Task: estimate the MACE-MPA-0 (machine-learned potential) result for ScCuIn (P-62m).
Answer: elastic constant C44 65.11 GPa, Poisson's ratio (Hill average) 0.320, longitudinal speed of sound in a polycrystal 4.528 km/s, transverse speed of sound in a polycrystal 2.328 km/s and elastic Debye temperature 291.3 K

Task: estimate the SevenNet-0 (machine-learned potential) result for TiCo8 (I4/mmm).
Answer: elastic constant C44 101.7 GPa, highest zone-centre vibration of the computed cell 246.6 cm⁻¹, Poisson's ratio (Hill average) 0.295, longitudinal speed of sound in a polycrystal 5.148 km/s, transverse speed of sound in a polycrystal 2.777 km/s and elastic Debye temperature 413.7 K

Q: What does PET-MAD-S 1.6 (machine-learned potential) give for RbWCl6 (R-3m)?
A: The elastic constant C44 is 6.69 GPa, the Poisson's ratio (Hill average) is 0.307, the longitudinal speed of sound in a polycrystal is 2.454 km/s, the transverse speed of sound in a polycrystal is 1.296 km/s and the elastic Debye temperature is 142.1 K.

Task: estimate the PET-OMat-S (machine-learned potential) result for CoPt3Ni3 (R3m).
Answer: elastic constant C44 68.74 GPa, Poisson's ratio (Hill average) 0.319, longitudinal speed of sound in a polycrystal 4.742 km/s, transverse speed of sound in a polycrystal 2.443 km/s and elastic Debye temperature 344.6 K

Task: estimate the EAM (force field) result for Ti2Ni3Cu3 (R32).
Answer: elastic constant C44 42.13 GPa, Poisson's ratio (Hill average) 0.416, longitudinal speed of sound in a polycrystal 4.250 km/s, transverse speed of sound in a polycrystal 1.610 km/s and elastic Debye temperature 230.2 K

Task: estimate the GGA-PBEsol result for HgTlCl (P4/nmm).
Answer: elastic constant C44 4.32 GPa, Poisson's ratio (Hill average) 0.359, longitudinal speed of sound in a polycrystal 1.980 km/s, transverse speed of sound in a polycrystal 0.929 km/s and elastic Debye temperature 102.4 K

Q: What does MACE-MPA-0 (machine-learned potential) give for V8Pd (I4/mmm)?
A: The elastic constant C44 is 44.79 GPa, the highest zone-centre vibration of the computed cell is 264.0 cm⁻¹, the Poisson's ratio (Hill average) is 0.376, the longitudinal speed of sound in a polycrystal is 6.020 km/s, the transverse speed of sound in a polycrystal is 2.682 km/s and the elastic Debye temperature is 378.4 K.

Q: What does PET-MAD-S 1.6+D3(BJ) (machine-learned potential) give for ordered InTe0.5S0.5 (R3m)?
A: The elastic constant C44 is 9.55 GPa and the Poisson's ratio (Hill average) is 0.284.

Q: What does MACE-MPA-0 (machine-learned potential) give for K3MoO3F3 (R3)?
A: The elastic constant C44 is 14.61 GPa and the Poisson's ratio (Hill average) is 0.262.

Q: What does r²SCAN give for CrRuIrGa (F-43m) (remark: not the ground state)?
A: The elastic constant C44 is 163.9 GPa, the largest spin moment on one atom is 2.334 μB, the Poisson's ratio (Hill average) is 0.269, the longitudinal speed of sound in a polycrystal is 5.817 km/s, the transverse speed of sound in a polycrystal is 3.268 km/s and the elastic Debye temperature is 455.1 K.

Q: What does PET-OMat-S (machine-learned potential) give for Zr2NiZn3 (P63/mmc)?
A: The elastic constant C44 is 64.13 GPa, the Poisson's ratio (Hill average) is 0.296, the longitudinal speed of sound in a polycrystal is 4.914 km/s, the transverse speed of sound in a polycrystal is 2.644 km/s and the elastic Debye temperature is 348.7 K.

Task: estimate the PET-OMat-S (machine-learned potential) result for PdNi3GeSi (P3m1).
Answer: elastic constant C44 50.05 GPa, Poisson's ratio (Hill average) 0.361, longitudinal speed of sound in a polycrystal 5.283 km/s, transverse speed of sound in a polycrystal 2.467 km/s and elastic Debye temperature 358.0 K

Task: estimate the PET-OMat-S (machine-learned potential) result for ordered Hf0.25Zr0.75Sb0.5P0.5 (P3m1).
Answer: elastic constant C44 103.8 GPa, Poisson's ratio (Hill average) 0.252, longitudinal speed of sound in a polycrystal 5.284 km/s, transverse speed of sound in a polycrystal 3.042 km/s and elastic Debye temperature 363.2 K

Q: What does PET-OMAD-S (machine-learned potential) give for ordered K0.5Na0.5GeAs (P3m1)?
A: The elastic constant C44 is 17.42 GPa, the Poisson's ratio (Hill average) is 0.246, the longitudinal speed of sound in a polycrystal is 3.853 km/s, the transverse speed of sound in a polycrystal is 2.235 km/s and the elastic Debye temperature is 252.6 K.

Q: What does PET-OMAD-S (machine-learned potential) give for BaCaZn (P4/nmm)?
A: The elastic constant C44 is 11.03 GPa, the Poisson's ratio (Hill average) is 0.227, the longitudinal speed of sound in a polycrystal is 2.960 km/s, the transverse speed of sound in a polycrystal is 1.759 km/s and the elastic Debye temperature is 178.8 K.

Task: estimate the SevenNet-l3i5 (machine-learned potential) result for Co2Pt3Ni (P4/mmm).
Answer: elastic constant C44 114.4 GPa and Poisson's ratio (Hill average) 0.323

Task: estimate the WC result for β-cristobalite SiO2 (I-42d).
Answer: elastic constant C44 23.87 GPa, Poisson's ratio (Hill average) 0.126, longitudinal speed of sound in a polycrystal 5.177 km/s, transverse speed of sound in a polycrystal 3.385 km/s and elastic Debye temperature 460.4 K
In experiments on SiO2 (P3121), the transverse speed of sound is 4.09 km/s (295 K, Voigt-Reuss-Hill average of measured elastic constants). In experiments on SiO2 (amorphous), the Poisson's ratio is 0.17 (glass). In experiments on SiO2 (quartz, P3121), the longitudinal speed of sound is 5.8 km/s and the Debye temperature is 586 K (single crystal).

Task: estimate the PET-MAD-S 1.6 (machine-learned potential) result for Sc3RhPt3 (R-3).
Answer: elastic constant C44 17.58 GPa and Poisson's ratio (Hill average) 0.425

Q: What does SevenNet-l3i5 (machine-learned potential) give for NbRu2Fe (P4/mmm)?
A: The elastic constant C44 is 88.77 GPa, the Poisson's ratio (Hill average) is 0.406, the longitudinal speed of sound in a polycrystal is 5.923 km/s, the transverse speed of sound in a polycrystal is 2.358 km/s and the elastic Debye temperature is 325.9 K.

Task: estimate the PET-OMat-S (machine-learned potential) result for Mo5B2As (I4/mcm).
Answer: elastic constant C44 119.7 GPa, highest zone-centre vibration of the computed cell 571.4 cm⁻¹, Poisson's ratio (Hill average) 0.320, longitudinal speed of sound in a polycrystal 6.402 km/s, transverse speed of sound in a polycrystal 3.294 km/s and elastic Debye temperature 467.8 K

Q: What does MACE-MPA-0 (machine-learned potential) give for Ba5Sr2Au2 (P-3m1)?
A: The elastic constant C44 is 6.03 GPa, the Poisson's ratio (Hill average) is 0.285, the longitudinal speed of sound in a polycrystal is 1.903 km/s, the transverse speed of sound in a polycrystal is 1.043 km/s and the elastic Debye temperature is 92.67 K.

Q: What does MACE-MPA-0 (machine-learned potential) give for TaMoN2 (P-3m1)?
A: The elastic constant C44 is 141.9 GPa, the Poisson's ratio (Hill average) is 0.314, the longitudinal speed of sound in a polycrystal is 7.017 km/s, the transverse speed of sound in a polycrystal is 3.657 km/s and the elastic Debye temperature is 555.9 K.

Q: What does GGA-PBEsol give for YAuAgIn (F-43m)?
A: The elastic constant C44 is 45.39 GPa, the Poisson's ratio (Hill average) is 0.371, the longitudinal speed of sound in a polycrystal is 3.619 km/s, the transverse speed of sound in a polycrystal is 1.636 km/s and the elastic Debye temperature is 201.3 K.

Task: estimate the PET-OMat-S (machine-learned potential) result for CsScGeBr6 (P312).
Answer: elastic constant C44 4.30 GPa, Poisson's ratio (Hill average) 0.332, longitudinal speed of sound in a polycrystal 2.306 km/s, transverse speed of sound in a polycrystal 1.156 km/s and elastic Debye temperature 112.4 K